- PtSe6Br2 (P-1, triclinic): optB88-vdW average volume per atom 27 Å^3/atom
- wurtzite indium(III) antimonide: PET-OMat-S (machine-learned potential) lowest optical-branch frequency at the BZ center (negative for an imaginary mode) 30.76 cm-1
- TlPbGaF6 (P3): DFT (LDA) theoretical energy gap 4.3 eV
- orthorhombic yttrium indate, P = 4.5 GPa: DFT-PBEsol static dielectric constant ε0 41; vs experiment: YInO3 (P63cm) at ambient pressure: static permittivity 10 (295 K, impedance spectroscopy)